Na2Te (space group Fm-3m), at 6 GPa; DFT (PBE); conduction-band effective mass: 0.22 m₀
RuAl (space group Pm-3m), in the RuSi lattice; DFT (PBEsol); room-temperature resistivity: 5.3 μΩ cm [measured: unstrained RuAl (Pm-3m): resistivity = 14.3 μΩ cm (polycrystal, 300 K, van der Pauw)]
LaNi2P2 (space group I4/mmm), in the CaNi2P2 lattice; DFT (LDA); D(E) averaged from about 0.2 eV below to about 0.2 eV above EF: 0.340 states/eV per atom
ordered AlP0.5As0.5 (space group P-4m2); RPBE+D3; calculated E_gap: 1.46 eV
B2AsSb (space group R3m), pressurized to 2 GPa; DFT (LDA); hole effective mass mh* harmonically averaged over directions: 0.229 m₀
NiCuAl2 (space group P4/mmm); DFT (PBEsol); θD from elastic constants: 492.0 K
wurtzite MgS (space group P63mc); DFT (PBEsol); softest optical mode frequency at q = 0 (negative if unstable): 84.62 cm⁻¹; direction-averaged lattice contribution to the thermal conductivity at 300 K: 29.75 W/m-K; 300 K lattice thermal conductivity (LTC) transverse to the c axis: 29.50 W/m-K; κph ∥ c at 300 K: 30.26 W/m-K; average lattice thermal conductivity of the isotopically pure crystal at 300 K: 31.08 W/m-K
wurtzite CdSe (space group P63mc), -1% biaxial strain in the (0001) plane; HSE06@PBE; calculated E_gap: 1.43 eV [measured: unstrained CdSe (P63mc): band gap = 1.8 eV (295 K)]
fluorite CaF2, biaxial ε∥ = -0.5%, (001) plane; DFT (PBEsol) (remark: without LO-TO splitting); highest phonon wavenumber at q = 0 (without LO–TO splitting): 326 cm⁻¹ [measured: unstrained CaF2 (fluorite, Fm-3m): highest zone-centre phonon = 320 cm⁻¹ (Raman spectroscopy)]
Hf2TiN3 (space group P-3m1); WC (remark: doubtful: it includes the strain energy of another functional's geometry); formation energy per atom: -1.86 eV per atom
VZr2N3 (space group P-3m1); PET-OMat-S (machine-learned potential); bulk modulus B0: 235 GPa
α-MoB2; DFT (PBEsol); bulk modulus B0: 320 GPa [measured: bulk modulus = 317 GPa (powder, synchrotron XRD in a diamond anvil cell to 32.1 GPa)]